Computed values

Calculations on PdCo5 (space group P-3m1) with DFT-r2SCAN yield an E_f of 0.05 eV atom⁻¹. With optB88-vdW, we obtain for VTi2N3 (space group P21/m) (remark: doubtful: it includes the strain energy of another functional's geometry) an E_f of -1.91 eV atom⁻¹. With DFT-r2SCAN, we obtain for RhKF6 (space group R-3) an E_f of -2.06 eV atom⁻¹. With AM05, we obtain for Bi2LiK2Rb3 (space group R-3m) (remark: doubtful: it includes the strain energy of another functional's geometry) an E_f of -0.35 eV atom⁻¹. Calculations on Bi4Ni2RbCs3 (space group Amm2) with PET-OMat-S+D3(BJ) (machine-learned potential) yield an E_f of -0.17 eV atom⁻¹. With SevenNet-0 (machine-learned potential), we obtain for Pd4La3SrAs4 (space group C2/m) an E_f of -1.20 eV atom⁻¹. With rVV10, we obtain for SnPbSSe (space group Pm) an E_f of -0.57 eV atom⁻¹. With DFT-PBEsol, we obtain for W3Si5Ge (space group C2) an E_f of -0.29 eV atom⁻¹. With DFT-r2SCAN, we obtain for In2Ni4Sr (space group I4/mcm) an E_f of -0.18 eV atom⁻¹. Calculations on Ca3Sr2Ba (space group P4/mmm) with DFT-HSE06 (remark: doubtful: it includes the strain energy of another functional's geometry) yield an E_f of 0.03 eV atom⁻¹. With vdW-DF2, we obtain for BaIrGe (space group P213) (remark: doubtful: it includes the strain energy of another functional's geometry) an E_f of -0.64 eV atom⁻¹. With DFT-HSE06, we obtain for La6Ag2Zn (space group P-3m1) (remark: doubtful: it includes the strain energy of another functional's geometry) an E_f of -0.15 eV atom⁻¹. With SevenNet-0 (machine-learned potential), we obtain for Pt2TaZr3Ge4 (space group Cm) an E_f of -0.73 eV atom⁻¹. Calculations on Pb3SSe2 (space group P21/m) with DFT-HSE06 yield an E_f of -0.59 eV atom⁻¹. With DFT-r2SCAN, we obtain for V6TeSe (space group Pm-3) an E_f of -0.22 eV atom⁻¹. With DFT-r2SCAN, we obtain for InRhO3 (space group Pnma) an E_f of -1.33 eV atom⁻¹. With DFT-r2SCAN, we obtain for In4CoFe3Ti8 (space group P1) an E_f of -0.17 eV atom⁻¹. Calculations on Zr3Hf5N8O4 (space group Imm2) with MS-B86bl (remark: doubtful: it includes the strain energy of another functional's geometry) yield an E_f of -2.13 eV atom⁻¹. With DFT-PBEsol, we obtain for Zn3Y (space group Pnma) an E_f of -0.38 eV atom⁻¹. Experiment gives Zn3Y (Pnma) a formation enthalpy of -158.2 kJ/mol (powder, 298 K, zinc vapour pressure by dew point). Calculations on LaLuO2 (space group R-3m) with WC (remark: doubtful: it includes the strain energy of another functional's geometry) yield an E_f of -3.07 eV atom⁻¹. Calculations on Ni2CoWSi5 (space group P3m1) with DFT-r2SCAN yield an E_f of -0.25 eV atom⁻¹. Calculations on Sn2Cd2P3Sb (space group C2) with DFT-HSE06 (remark: doubtful: it includes the strain energy of another functional's geometry) yield an E_f of -0.11 eV atom⁻¹. With DFT-r2SCAN, we obtain for V3NbN5 (space group Cm) an E_f of -1.17 eV atom⁻¹. Calculations on In4P3As (space group R3m) with PBEsol+D3(BJ) (remark: doubtful: it includes the strain energy of another functional's geometry) yield an E_f of -0.13 eV atom⁻¹. Calculations on InLaMgSr (space group P4mm) with SevenNet-0 (machine-learned potential) yield an E_f of -0.31 eV atom⁻¹. With DFT-r2SCAN, we obtain for Pt2SnS2Se4 (space group C2/m) (remark: doubtful: it includes the strain energy of another functional's geometry) an E_f of -0.49 eV atom⁻¹. Calculations on Co2NiPt3Si6 (space group Pm) with DFT-PBEsol yield an E_f of -0.61 eV atom⁻¹. Calculations on ZrAg3KSe4 (space group P-43m) with DFT (LDA) yield an E_f of -0.68 eV atom⁻¹. With MS-B86bl, we obtain for La2Ba2SiGe3 (space group Cm) (remark: doubtful: it includes the strain energy of another functional's geometry) an E_f of -0.70 eV atom⁻¹. Calculations on PtTa5 (space group Cmmm) with rMS-RPBEl (remark: doubtful: it includes the strain energy of another functional's geometry) yield an E_f of -0.25 eV atom⁻¹. With DFT-r2SCAN, we obtain for RuCu5Ni4Co4 (space group Pm) (remark: doubtful) an E_f of 0.10 eV atom⁻¹. With DFT (LDA), we obtain for BiLa4Mg4Sb3O2 (space group Amm2) (remark: doubtful: it includes the strain energy of another functional's geometry) an E_f of -1.45 eV atom⁻¹.